{"formula": "YCoNi₄", "sg": "No. 187", "xc": "DFT-r2SCAN", "volume [Å³ per atom]": 13.3}
{"formula": "Ba2Al7Si", "sg": "P-4m2", "xc": "DFT-r2SCAN", "density [g/cm³]": 3.50, "energy above competing phases [meV/atom]": 46, "cohesive energy [eV/atom]": 3.64, "states at Fermi level [per eV per atom]": 0.21}
{"formula": "Ba₂Ni₂Rh", "sg": "No. 166", "xc": "DFT-r2SCAN", "density [g/cm³]": 5.59, "cohesive energy [eV/atom]": 3.89}
{"formula": "Rb₂LiYF₆", "sg": "No. 225", "xc": "G0W0@r2SCAN", "theoretical band gap by G0W0 [eV]": 11.57}
{"formula": "SiTeS", "sg": "No. 14", "xc": "r2SCAN+rVV10", "shear modulus [GPa]": 7, "Young's modulus [GPa]": 18}
{"formula": "P₄S₅(100)", "sg": "No. 11", "xc": "r2SCAN+rVV10", "surface energy [J/m²]": 0.17}
{"formula": "AgNbO₃", "sg": "No. 63", "xc": "DFT-HSE06", "theoretical least direct gap [eV]": 2.58, "density [g/cm³]": 6.83, "energy above competing phases [meV/atom]": 55, "lab value": "AgNbO3 (Pbcm): band gap 2.8 eV (polycrystal, UV-vis absorption); AgNbO3 (perovskite type): density 6.782 g/cm³ (X-ray cell volume)"}
{"formula": "Sc₁₇Ir₆ReO₃₆", "sg": "No. 1", "xc": "DFT-r2SCAN", "remark": "the magnetic order is undecided", "largest atomic moment [μB]": 0.96, "magnetisation [T]": 0.03, "lead of parallel spins over the best other order [meV per magnetic atom]": 0.0}
{"formula": "DyPdGe", "sg": "No. 44", "xc": "DFT-r2SCAN", "volume [Å³ per atom]": 19.3}
{"formula": "C11b WSi₂(110)", "xc": "PET-MAD, on structures that it relaxed and DFT didn't", "remark": "on (110), next to Si and W", "barrier to splitting gaseous CO by a learned potential, which relaxed the structures [eV]": 0.07, "barrier to splitting adsorbed CO by a learned potential, which relaxed the structures [eV]": 2.57, "transition-state energy for splitting CO by a learned potential, which relaxed the structures [eV]": 0.07, "energy of CO's fragments side by side by a learned potential, which relaxed the structures [eV]": -1.35}
{"formula": "YTe₃", "sg": "No. 63", "xc": "r2SCAN+rVV10", "shear modulus [GPa]": 25, "Young's modulus [GPa]": 64}
{"formula": "Rh₅Pt₂", "sg": "No. 139", "xc": "DFT-r2SCAN", "shear modulus [GPa]": 125, "Young's modulus [GPa]": 328}